{"compound": "monoclinic magnesium tungstate", "system": "uniaxially strained by +0.75% along [100]", "lab value": "unstrained MgWO4 (P2/c): volume 11.00 Å³/atom (diffraction)", "method": "PET-OMAD-S+D3(BJ) (machine-learned potential)", "mean atomic volume [Å3/atom]": 10.8}
{"compound": "rhombohedral B5P2BiSb2", "space_group": "R3m", "method": "GGA-PBEsol", "mean atomic volume [Å3/atom]": 15.8}
{"compound": "monoclinic tin selenide (SnSe)", "space_group": "P21/m", "lab value": "SnSe (Fm-3m): volume 27.27 Å³/atom (diffraction)", "method": "r²SCAN+rVV10", "mean atomic volume [Å3/atom]": 26.8}
{"compound": "tetragonal CuAg", "space_group": "P4/mmm", "system": "uniaxially strained by -0.75% along [110]", "method": "r²SCAN", "mean atomic volume [Å3/atom]": 14.4}
{"compound": "C5H3ClN2O2", "space_group": "P1", "system": "at 4 GPa", "lab value": "C5H3ClN2O2 (P1) at ambient pressure: volume 11.50 Å³/atom (100 K, diffraction)", "method": "LDA", "mean atomic volume [Å3/atom]": 9.0}
{"compound": "CrFCl2", "space_group": "Immm", "system": "+2% biaxial strain in the (001) plane", "method": "r²SCAN+rVV10", "mean atomic volume [Å3/atom]": 19.0}
{"compound": "rhombohedral Cr2MnGeS6", "space_group": "R3", "system": "ordering with R3 symmetry, 75% of pairs unlike", "method": "GGA-PBEsol", "mean atomic volume [Å3/atom]": 16.1}
{"compound": "rhombohedral ZnSrGe2O6", "space_group": "R-3", "method": "MACE-MPA-0 (machine-learned potential)", "mean atomic volume [Å3/atom]": 13.7}
{"compound": "orthorhombic Pd3Ti2", "space_group": "Cmcm", "lab value": "volume 15.33 Å³/atom (diffraction)", "method": "GGA-PBEsol", "mean atomic volume [Å3/atom]": 15.1}
{"compound": "trigonal PtTaHf2S8", "space_group": "P3m1", "method": "vdW-DF-C09", "mean atomic volume [Å3/atom]": 19.6}
{"compound": "orthorhombic ZnRb2S2", "space_group": "Ibam", "method": "GGA-PBEsol", "mean atomic volume [Å3/atom]": 28.0}
{"compound": "orthorhombic PbFeGe", "space_group": "Pbcm", "method": "r²SCAN", "mean atomic volume [Å3/atom]": 19.0}